Computed values

We ran rev-vdW-DF2 on Ir$_{3}$Ga (space group Pm$\bar{3}$m) and found that its computed energy gap is 0.0 eV.
When calcium sulfate (space group Pmn2$_{1}$) is calculated with HSE06@PBE, the computed energy gap is 7.6 eV.
We ran GFN1-xTB (tight binding) on WMoS4 (space group P-3m1) (-3% biaxial strain in the (0001) plane) (remark: doubtful: it relaxed to a cell whose proportions differ from the given one's by over 8%) and found that its computed energy gap is 1.1 eV. Measurements on unstrained WMoS4 (alloy, P63/mmc) find a band gap of 1.4 eV (photoluminescence at ambient conditions).
We ran GGA-PBE on TiV (space group Pmmn) (in the TiTa lattice) and found that its computed energy gap is 0.0 eV.
When HfZr3S8 (space group P-43m) is calculated with GGA-PBEsol, the computed energy gap is 0.9 eV.
We ran MS2 on GeSi$_{5}$C$_{5}$Sn (space group R3) (under biaxial strain of -2% in the (0001) plane) and found that its computed energy gap is 2.1 eV.
When LaYAl$_{2}$O$_{6}$ (space group I$\bar{4}$2m) (under biaxial strain of +0.8% in the (001) plane) is calculated with HSE06@PBE, the computed energy gap is 5.5 eV.
When CoNi$_{3}$Si$_{8}$ (space group Pm$\bar{3}$m) (under biaxial strain of -0.5% in the (001) plane) is calculated with r²SCAN, the computed energy gap is 0.0 eV.
We ran r²SCAN on Co$_{3}$Ni$_{3}$Sn$_{4}$TeS$_{3}$ (space group Cm) (-2.4% strain along the [010] axis, no transverse cell relaxation) and found that its computed energy gap is 0.0 eV.
We ran GGA-PBE on SrAl2ZrO6 (space group R32) and found that its computed energy gap is 3.6 eV.
We ran PBE0@PBE on a 2D sheet of Al$_{2}$SeS (in the Ga$_{2}$SeS lattice) and found that its computed energy gap is 3.4 eV.
We ran DFT-LDA on cubic perovskite cesium thallium trichloride (space group Fm$\bar{3}$m) (-1.5% [111] uniaxial strain) and found that its computed energy gap is 0.4 eV. Experiment gives unstrained CsTlCl3 (double perovskite) a band gap of 2.5 eV (indirect).
When Sn$_{2}$GeTe$_{3}$ (space group P$\bar{3}$m1) is calculated with MS2, the computed energy gap is 0.0 eV.
When La$_{4}$Mn$_{3}$FeSi$_{4}$ (space group Pmm2) (under biaxial strain of -1.5% in the (001) plane) is calculated with GGA-PBEsol, the computed energy gap is 0.0 eV.
When Hg4PbSiP4 (space group Amm2) (at 1 GPa) is calculated with GGA-PBEsol, the computed energy gap is 0.0 eV.
When AuBSe$_{2}$ (space group P3m1) (under biaxial strain of -4.5% in the (0001) plane) is calculated with rSCAN, the computed energy gap is 0.0 eV.